Computed values

InAl₅P₂As₄ (P3m1, no. 156), neutral P vacancy (site 2 of 2), 48-atom simulation cell, with respect to the elemental phases by r²SCAN => defect formation energy 4.45 eV
PdNiGe (P4/nmm, no. 129), Pb dopant on a Ni site, 1/8 substitution by PBEsol => energy of substitution 4.38 eV
alpha-PbO2-type SnO2 (Pbcn), W substituting for Sn, 1 in 8 by mBEEF => calculated maximum bandgap in the neighbourhood of the Fermi energy 2.328 eV, calculated highest occupied to lowest unoccupied eigenvalue gap 0.000 eV; vs experimental value: SnO2 (Pbcn): band gap 3.74 eV (film, optical transmission)
(110) Hf₂ZrC₃ surface (I4/mmm, no. 139), t_film = 4.6 Å by PBEsol => density of states N(E) averaged over approximately EF ± 0.2 eV 0.143 states/eV per atom
(110) WMo₂Co₂ surface (I4mm, no. 107), t_film = 10.9 Å by N12 => calculated Eg 0.00 eV
Nb₂PtNi (P4/mmm, no. 123), Pd dopant on a Ni site, 1/8 substitution by r²SCAN => energy of substitution -0.29 eV
β-PbO2 (P42/mnm), (110) surface, 14.1 Å film by r²SCAN => calculated direct band gap 0.211 eV
CoCu3 (P-6m2), (11-20) surface, 7.5 Å film by MACE-MPA-0 (machine-learned potential) => surface energy per unit area 1.66 J/m2
TiNb2Ga4 (I4/mmm), V substituting for Ti, 1 in 4 by PBEsol => density of states N(E) averaged over approximately EF ± 0.4 eV 0.452 states/eV per atom, near-EF spin polarization 9.37 %, cell spin magnetic moment 1.009 Bohr magnetons, highest spin magnetic moment among all atomic sites 1.458 Bohr magnetons
TaRh₂Ni (P4/mmm, no. 123), neutral Rh-on-Ta antisite defect, 32-site supercell by r²SCAN => average nearest-neighbor outward relaxation at the defect site -0.007 Å, maximum atomic displacement in the host lattice 0.035 Å
BaPd₅ (P6/mmm, no. 191), K dopant on a Ba site, 1/6 substitution by r²SCAN => a 5.529 Å, length of lattice vector c 4.364 Å, average of the 18 shortest interatomic distances from the doping site 3.402 Å, change in average atomic volume -0.604 %
Y₂CuAl₃ (P6₃/mmc, no. 194) by SevenNet-l3i5 (machine-learned potential) => cell volume per atom 19.5 Å³ per atom
OsCd2C6N6 (P-31m), O substituting for N, 1 in 18 by SevenNet-l3i5+D3(BJ) (machine-learned potential) => energy of substitution -1.65 eV
magnesium orthosilicate (P-3m1, no. 164), Pt dopant on a Mg site (site 2 of 2), 1/12 substitution by HSE06 => calculated maximum bandgap in the neighbourhood of the Fermi energy 3.151 eV, calculated highest occupied to lowest unoccupied eigenvalue gap 3.151 eV, cell spin magnetic moment 2 Bohr magnetons, highest spin magnetic moment among all atomic sites 1.341 Bohr magnetons; vs experimental value: undoped Mg2SiO4 (forsterite, Pnma): band gap 8.8 eV (298 K, approximate value)
Ca₂ZnGa₃Al₄ (P-4m2, no. 115), neutral Ga self-interstitial, 30-site supercell by r²SCAN => maximum atomic displacement in the host lattice 2.259 Å
magnesium sulfate (F-43m, no. 216) by HSE06 => median energy of optical transitions 15.14 eV
ZrMoO₅ (C2/c, no. 15) by PBEsol => bulk modulus B 36 GPa
(001) Ti₆C₂N surface (P4₂/mnm, no. 136), t_film = 9.2 Å by HSE06 => calculated Eg 0.00 eV
Rb3PoH (R-3m) by DSH => calculated maximum bandgap in the neighbourhood of the Fermi energy 3.807 eV, calculated highest occupied to lowest unoccupied eigenvalue gap 3.807 eV
Ti2Rh (I4/mmm), (001) surface, 4.8 Å film by r2SCAN-L (remark: doubtful: it includes the strain energy of another functional's geometry) => surface energy per unit area 2.65 J/m2
(001) tetragonal yttrium dicarbide surface, t_film = 6.1 Å by LDA (remark: doubtful: it includes the strain energy of another functional's geometry) => surface energy per unit area 1.29 J/m2
Ta₂NbMo₁₃ (P4/mmm, no. 123) by PBEsol => Voigt–Reuss–Hill shear modulus 124.8 GPa, Young's modulus (Voigt–Reuss–Hill average) 323.9 GPa, Nb₃Mo₁₃–Ta₃Mo₁₃ mixing energy (Pm-3m endmembers as reference) -0.174 meV/atom, ν (Hill average) 0.298, polycrystalline longitudinal sound velocity 6.199 km/s, isotropic aggregate VS 3.328 km/s
(010) CsNa₂F₃ surface (Immm, no. 71), t_film = 11.4 Å by r2SCAN+SOC => ionization potential 6.34 eV
FePt (C2/m), (100) surface, 17.3 Å film by PBEsol => WF 5.15 eV